formula	space group	system	method	remark	highest optical phonon frequency at Γ [1/cm]	measured
MgCu2ZnO4	Pmmm	-	MACE-MPA-0 (machine-learned potential)	without LO-TO splitting	458	-
ScInO₃	R32	-	MACE-MPA-0 (machine-learned potential)	without LO-TO splitting	590	-
PbF₂ (lead difluoride)	Fm-3m	-	GGA-PBE	without LO-TO splitting	236	highest zone-centre phonon = 257 cm⁻¹ (300 K, Raman scattering)
TiCrC	R3m	-	MACE-MPA-0 (machine-learned potential)	without LO-TO splitting	519	-
Sr₆SnGeO₂	Imm2	-	MACE-MPA-0 (machine-learned potential)	without LO-TO splitting	295	-
GeZrO₃	Amm2	-	GGA-PBEsol	without LO-TO splitting	616	-
beta-indium monoselenide	-	(0001) in-plane biaxial strain of -3%	LDA	without LO-TO splitting	241	unstrained InSe (P63/mmc): highest zone-centre phonon = 227 cm⁻¹ (micro-Raman at room temperature)
alpha-aluminium hydride	-	-2.4% biaxial strain parallel to (0001), zero out-of-plane strain	LDA	without LO-TO splitting	1901	-
rock-salt vanadium mononitride	Fm-3m	-	GGA-PBE	without LO-TO splitting	368	-
Ti₂CSn MAX phase	-	-	WC	without LO-TO splitting	626	-
TlInS2	I4/mcm	on the lattice of TlInSe2	GGA-PBEsol	without LO-TO splitting	319	-
SiGe7	P-43m	-0.8% biaxial strain in the (111) plane	LDA	without LO-TO splitting	396	-
frohbergite (iron ditelluride)	-	uniaxially strained by +2% along [010]	GGA-PBE	without LO-TO splitting	261	-
FeB-type titanium monosilicide	Pnma	uniaxially strained by +2% along [001]	r²SCAN	without LO-TO splitting	461	-
TiS₂ (titanium(IV) sulfide)	P-3m1	uniaxial strain ∥ [1-100]: +2.4%, transverse dimensions constant	GFN1-xTB (tight binding)	doubtful: it relaxed to a cell whose proportions differ from the given one's by over 8%; without LO-TO splitting	306	-
β1-trinickel silicide	-	-	PET-OMat-S (machine-learned potential)	without LO-TO splitting	319	-